DFT results

PET-MAD-S 1.6 (machine-learned potential) predicts that ZrTiMoLi (F-43m) (remark: without LO-TO splitting) has a highest Γ-point phonon frequency of 409 cm⁻¹.
GGA-PBEsol gives V4InAlC2 (P-6m2) (remark: without LO-TO splitting) a highest Γ-point phonon frequency of 712 cm⁻¹.
EAM (force field) predicts that Ta2CoAl3 (R-3m) (remark: doubtful: it relaxed to a cell whose proportions differ from the given one's by over 8%; without LO-TO splitting) has a highest Γ-point phonon frequency of 453 cm⁻¹.
HSE predicts that Rb2PtSe2 (Immm) (ε_biax = +1.2% in the (100) plane) (remark: without LO-TO splitting) has a highest Γ-point phonon frequency of 219 cm⁻¹.
PET-MAD-S 1.6 (machine-learned potential) predicts that Rh (P63/mmc) (remark: without LO-TO splitting) has a highest Γ-point phonon frequency of 237 cm⁻¹.
r²SCAN predicts that Ba2LaBiO6 (R-3) (remark: without LO-TO splitting) has a highest Γ-point phonon frequency of 648 cm⁻¹.
HISS gives CeSnO4 (P4/mmm) (remark: without LO-TO splitting) a highest Γ-point phonon frequency of 676 cm⁻¹.
GGA-PBEsol predicts that In3AlP4 (R3m) (applied [11-20]–[0001] shear of +2.25%) (remark: without LO-TO splitting) has a highest Γ-point phonon frequency of 429 cm⁻¹.
r²SCAN gives CaTiPt2In (I-4m2) (remark: without LO-TO splitting) a highest Γ-point phonon frequency of 231 cm⁻¹.
PET-OMat-S (machine-learned potential) predicts that ZrTiAg (I4mm) (remark: without LO-TO splitting) has a highest Γ-point phonon frequency of 247 cm⁻¹.
GGA-PBEsol gives YScIn2N4 (C2/m) (remark: without LO-TO splitting) a highest Γ-point phonon frequency of 578 cm⁻¹.
r²SCAN gives GeO2 (Pna21) (uniaxial ε_[100] = +1%, ε⊥ = 0) (remark: without LO-TO splitting) a highest Γ-point phonon frequency of 950 cm⁻¹. When unstrained GeO2 (rutile, P42/mnm) is measured, the highest zone-centre phonon is 870 cm⁻¹ (single crystal, nonpolarized backscattering Raman).